DFT results

PBE run on cubic perovskite HgCsF₃ finished: lattice constant a = 4.673 Å, density = 6.355 g/cm³, mean distance to the nearest neighbour = 2.530 Å, shortest distance from Cs to its first shell of neighbours = 3.304 Å, longest distance from Cs to its first shell of neighbours = 3.304 Å [measured: a = 4.57 Å]
GW (G0W0 from PBE) run on CaLi₂GeO₄ (#121), ε_biax = -0.5% in the (001) plane finished: calculated smallest direct gap = 6.744 eV
r2SCAN run on SnZrPb₂O₆ (#38) finished: energy relative to the Imm2 order = 16.03 meV/atom
PW91 run on ordered Ga₀.₈Al₀.₂As (#8), uniaxially strained by -1% along [010] finished: electron effective mass = 0.03 m_e
PBE run on NiBiO₃ (#161) finished: bulk modulus = 123 GPa
PBE run on ZrBaTe₃ (#194) finished: density = 5.820 g/cm³, mean distance to the nearest neighbour = 3.102 Å, lattice constant a = 7.791 Å, lattice constant c = 6.637 Å, mean distance from the Te site to its 2 nearest neighbours = 2.904 Å
optB88-vdW run on PtSSe (#12), uniaxially strained by -1% along [001] (remark: doubtful) finished: density of states within about 0.2 eV of the Fermi level = 0.119 states/eV per atom
r2SCAN run on wurtzite BeTe (P63mc) finished: shear modulus (Hill average) = 42.07 GPa, Young's modulus (Hill average) = 102.2 GPa, elastic constant C11 = 120.4 GPa, elastic constant C12 = 34.89 GPa, elastic constant C13 = 21.35 GPa
PBE run on Cu4O3 (I41/amd), -4.5% biaxial strain in the (001) plane finished: lattice constant a = 5.675 Å, lattice constant c = 10.32 Å, density = 6.040 g/cm³, mean distance to the nearest neighbour = 1.879 Å, shortest distance from Cu to its first shell of neighbours = 1.850 Å, longest distance from Cu to its first shell of neighbours = 1.988 Å [measured: unstrained Cu4O3 (paramelaconite, tetragonal, I41/amd): a = 5.84, c = 9.93 Å, density = 6.04 g/cm³]
PBE+D3(BJ) run on InAuBa₂Cl₈ (#99), at 1 GPa (remark: doubtful) finished: density of states within about 0.4 eV of the Fermi level = 0.129 states/eV per atom
PBE run on TiWO5 (Pmn21), -1% biaxial strain in the (001) plane finished: longest distance from W to its first shell of neighbours = 2.138 Å, strain normal to the (001) plane = 0.855 %
MACE-MPA-0 (machine-learned potential) run on NiSi₃P₄ (#121) finished: lowest optical phonon at the zone centre (negative if imaginary) = 111.6 cm⁻¹
PBEsol run on Al₂GaP₂Sb (#44) finished: formation energy = -0.33 eV/atom
PBE run on Ge (#96), uniaxially strained by +1.2% along [110] finished: energy relative to the unstrained cell = 0.913 meV/atom, uniaxial stress, positive in tension = 1.140 GPa
LDA run on Fe2Ga3Al3 (P2/m) (remark: doubtful: the gap is so narrow that the bands may be inverted) finished: hole mass (harmonic mean over directions) = 1.047 m_e
MACE-MPA-0 (machine-learned potential) run on ordered HgSe₀.₈Te₀.₂ (#119), uniaxially strained by +1% along [100] finished: energy relative to the unstrained cell = 0.381 meV/atom, uniaxial stress, positive in tension = 0.379 GPa
AM05 run on Sn₂ZrO (#65) finished: density of states within about 0.2 eV of the Fermi level = 0.375 states/eV per atom
PBE run on Ti2HfO5 (Cm), -2.4% biaxial strain in the (001) plane finished: calculated band gap = 0.00 eV
PET-OMat-S (machine-learned potential) run on ferberite (FeWO4) (P2/c), +2% uniaxial strain along [001] finished: energy relative to the unstrained cell = 2.594 meV/atom, uniaxial stress, positive in tension = 3.516 GPa
r2SCAN run on Cs2PdC2 (P-3m1) finished: bulk modulus = 32 GPa
r2SCAN run on ordered Mg₀.₅Zn₀.₅La₃ (#123) finished: formation energy = -0.06 eV/atom
PET-OMAD-S (machine-learned potential) run on In2Ga3Sb2As3 (Imm2) finished: volume = 27.2 Å³/atom
HSE06 run on WGa₃Sc₃O₁₂ (#146) finished: calculated smallest direct gap = 4.672 eV
PET-OMAD-S (machine-learned potential) run on NiCoB2 (P21/m) finished: volume = 7.7 Å³/atom